## BaGa$_2$ZrO$_6$ (P4/mmm, tetragonal)
PET-OMat-S (machine-learned potential) results
volume per atom: 11.8 Å³/atom

## GeSi$_3$C$_3$Sn (P3m1, trigonal), (11$\bar{2}$0) biaxial strain, ε = +2.4%
GFN1-xTB (tight binding) results
volume per atom: 14.5 Å³/atom

## Cu$_2$ZnSnSe$_4$ (CZTSe) (I$\bar{4}$2m, tetragonal), (110) biaxial strain, ε = -2.4%
DFT-PBEsol results
volume per atom: 22.1 Å³/atom
experimental value: unstrained Cu2ZnSnSe4 (I-42m): volume = 22.93 Å³/atom (diffraction)

## Pb$_2$PTaO$_6$ (Amm2, orthorhombic)
MACE-MPA-0 (machine-learned potential) results
volume per atom: 15.3 Å³/atom

## B2 lanthanum monotelluride
DFT-PBEsol results
volume per atom: 29.0 Å³/atom
experimental value: LaTe (Fm-3m): volume = 33.11 Å³/atom (diffraction)

## NaBa3BiO6 (R-3c)
MACE-MPA-0 (machine-learned potential) results
volume per atom: 18.1 Å³/atom

## SrZn$_2$P$_2$ (P$\bar{3}$m1, trigonal)
DFT-PBEsol results
volume per atom: 19.8 Å³/atom

## Y$_2$InN$_3$ (P$\bar{3}$m1, trigonal)
DFT-PBEsol results
volume per atom: 13.7 Å³/atom

## InScN2 (Pna21), +2.4% uniaxial strain along [100]
DFT-PBEsol results
volume per atom: 14.8 Å³/atom

## MoNiSi (F$\bar{4}$3m, cubic)
PET-OMat-S (machine-learned potential) results
volume per atom: 14.5 Å³/atom

## Zn$_2$SeTe (R3m, rhombohedral), (0001) biaxial strain, ε = +1.5%
DFT (LDA) results
volume per atom: 25.4 Å³/atom

## HfZrVN$_3$ (Imm2, orthorhombic), (001) biaxial strain, ε = +2%
DFT-PBEsol results
volume per atom: 11.0 Å³/atom

## Hf$_2$ZrNbO$_8$ (P$\bar{4}$m2, tetragonal), (001) biaxial strain, ε = -1.2%
DFT-PBEsol results
volume per atom: 10.5 Å³/atom

## LaLuCO (R3m)
DFT-PBEsol results
volume per atom: 16.0 Å³/atom

## Pb8Se7Te (C2/m), +2% biaxial strain in the (100) plane
DFT-PBEsol results
volume per atom: 29.4 Å³/atom

## Si5C4Ge (R3m), at 5 GPa
DFT-PBEsol results
remark: doubtful: the cell's symmetry or starting geometry may have kept it from a lower structure
volume per atom: 11.9 Å³/atom